Simulation summary

1. hexagonal boron nitride, at 1.5 gigapascals: PBE0 calculated smallest valence-to-conduction band gap at the same k-point 5.372 eV; vs lab value: BN (hexagonal (h-BN), P63/mmc): smallest direct gap = 6.4 eV (film, 300 K, photocurrent spectroscopy)
2. Ruddlesden-Popper distrontium titanate, at 15 gigapascals: HSE06 hybrid DFT calculated smallest valence-to-conduction band gap at the same k-point 3.685 eV
3. cubic Ca$_{2}$HfSnO$_{6}$ (space group Fm$\bar{3}$m, no. 225): PBE0@PBE calculated smallest valence-to-conduction band gap at the same k-point 5.881 eV
4. rocksalt baria, at 1 gigapascals: GW (G0W0@PBE) calculated smallest valence-to-conduction band gap at the same k-point 3.249 eV; vs lab value: BaO (NaCl type, Fm-3m) at ambient pressure: smallest direct gap = 3.98 eV (single crystal, 2 K, direct gap at X point)
5. monoclinic TiWO$_{5}$ (space group C2, no. 5), using the HfWO$_{5}$ cell parameters: HSE06 hybrid DFT calculated smallest valence-to-conduction band gap at the same k-point 3.070 eV
6. trigonal PbHf$_{2}$SiO$_{8}$ (space group P3m1, no. 156): HSE06@PBE calculated smallest valence-to-conduction band gap at the same k-point 3.099 eV
7. AgHgAsS3 (space group Cc), -0.5% biaxial strain in the (001) plane: PBE+D3 calculated smallest valence-to-conduction band gap at the same k-point 1.264 eV; vs lab value: unstrained AgHgAsS3 (Cc): optical gap = 1.9 eV (at an unstated temperature)
8. rhombohedral yttrium monoaluminate (space group R32, no. 155): AM05 calculated smallest valence-to-conduction band gap at the same k-point 4.299 eV
9. hexagonal bismuth tellurium bromide (space group P6$_{3}$mc, no. 186), using the BiTeCl cell parameters: HSEsol calculated smallest valence-to-conduction band gap at the same k-point 1.435 eV; vs lab value: unstrained BiTeBr (P3m1): smallest direct gap = 0.5 eV (295 K, absorption edge)
10. Ba3SnO4, sheet, on the lattice of Sr3SnO4: SCAN calculated smallest valence-to-conduction band gap at the same k-point 1.244 eV
11. epsilon-indium(II) selenide (space group P$\bar{6}$m2, no. 187): HSE06@PBE calculated smallest valence-to-conduction band gap at the same k-point 0.889 eV; vs lab value: band gap = 1.31 eV (4 K, near-band-edge photoluminescence peak)
12. rhombohedral TiSn$_{3}$S$_{8}$ (space group R$\bar{3}$m, no. 166), uniaxially strained by +3% along [11$\bar{2}$0], zero transverse strain: HSE06 hybrid DFT calculated smallest valence-to-conduction band gap at the same k-point 1.266 eV
13. zincblende boron monophosphide, -1% strain applied along the [111] axis: GFN1-xTB (tight binding) calculated smallest valence-to-conduction band gap at the same k-point 3.101 eV; vs lab value: BP (F-43m): smallest direct gap = 4.25 eV (film, photo- and electroreflectance)
14. cubic potassium hexachlorotellurate(IV): DFT-LDA calculated smallest valence-to-conduction band gap at the same k-point 2.615 eV
15. rhombohedral ScGaO$_{3}$ (space group R3c, no. 161), at 10 gigapascals: GW (G0W0@PBE) calculated smallest valence-to-conduction band gap at the same k-point 5.891 eV
16. monoclinic YScSi$_{2}$O$_{7}$ (space group C2, no. 5): DFT (PBEsol) (remark: doubtful) calculated smallest valence-to-conduction band gap at the same k-point 4.938 eV
17. trigonal ordered In$_{0.25}$Al$_{0.75}$P (space group P3m1, no. 156), +3% biaxial strain parallel to (11$\bar{2}$0): PBEsol0 calculated smallest valence-to-conduction band gap at the same k-point 2.726 eV
18. monoclinic ordered Hf$_{0.75}$Zr$_{0.25}$O$_{2}$ (space group P2/m, no. 10), at 3 gigapascals: HSE06 hybrid DFT calculated smallest valence-to-conduction band gap at the same k-point 5.400 eV
19. Ga3AlO6 (space group R3): DFT (PBE) calculated smallest valence-to-conduction band gap at the same k-point 3.486 eV; vs lab value: Al0.5Ga1.5O3 (alloy, monoclinic beta, C2/m): band gap = 5.15 eV (film, XPS energy loss onset)
20. monoclinic Zr$_{3}$Si$_{3}$N$_{8}$ (space group C2, no. 5): HSE06@PBE calculated smallest valence-to-conduction band gap at the same k-point 2.842 eV
21. 8H-carborundum (space group P6$_{3}$mc, no. 186), -1.5% biaxial strain parallel to (0001): DFT (PBE) calculated smallest valence-to-conduction band gap at the same k-point 2.828 eV; vs lab value: unstrained SiC (3C, F-43m): smallest direct gap = 5.8 eV (X5v-X1c critical point transition, assigned with band calculation, reflectivity)
22. Hf2SiN4 (space group Imma): PBE0@PBE calculated smallest valence-to-conduction band gap at the same k-point 3.275 eV
23. cubic zinc monoxide (space group F$\bar{4}$3m, no. 216): LDA (VWN) calculated smallest valence-to-conduction band gap at the same k-point 0.618 eV; vs lab value: band gap = 3.27 eV (zinc blende)
24. orthorhombic Ba$_{4}$Ti$_{2}$PtO$_{10}$ (space group Cmce, no. 64), +1% strain applied along the [010] axis: DFT (PBEsol) calculated smallest valence-to-conduction band gap at the same k-point 2.055 eV
25. orthorhombic ordered Al$_{2}$Ge$_{0.5}$Si$_{0.5}$S$_{5}$ (space group Pmn2$_{1}$, no. 31), -0.8% biaxial strain parallel to (001): HSE06@PBE calculated smallest valence-to-conduction band gap at the same k-point 3.143 eV
26. orthorhombic YSc$_{2}$In$_{2}$N$_{5}$ (space group Imm2, no. 44), -2% biaxial strain parallel to (001): HSE06 hybrid DFT calculated smallest valence-to-conduction band gap at the same k-point 1.919 eV
27. monoclinic SbBN$_{2}$ (space group C2/m, no. 12), +2.4% biaxial strain parallel to (100): DFT-LDA calculated smallest valence-to-conduction band gap at the same k-point 0.841 eV
28. Zn2SSe (space group Pmn21), +0.8% biaxial strain in the (010) plane: PBE+D3(BJ) calculated smallest valence-to-conduction band gap at the same k-point 1.560 eV
29. orthorhombic plumbous bromide (space group Cmce, no. 64): DFT-LDA (remark: doubtful: a label or description may not fit the structure that was computed) calculated smallest valence-to-conduction band gap at the same k-point 2.343 eV; vs lab value: PbBr2 (Pnma): optical gap = 3.97 eV (8 K, polarized reflectance)
30. wurtzite ZnS (space group P63mc), -2% biaxial strain in the (0001) plane: DFT (PBEsol) calculated smallest valence-to-conduction band gap at the same k-point 1.940 eV; vs lab value: unstrained ZnS (2H, P63mc): band gap = 3.91 eV (2 K, gap at Gamma)
31. trigonal Ag$_{2}$InScO$_{4}$ (space group P$\bar{3}$m1, no. 164): GW (G0W0@PBE) calculated smallest valence-to-conduction band gap at the same k-point 2.751 eV
32. cubic KBaZrNbO$_{6}$ (space group F$\bar{4}$3m, no. 216), using the KBaTiNbO$_{6}$ cell parameters: DFT (PBEsol) calculated smallest valence-to-conduction band gap at the same k-point 2.456 eV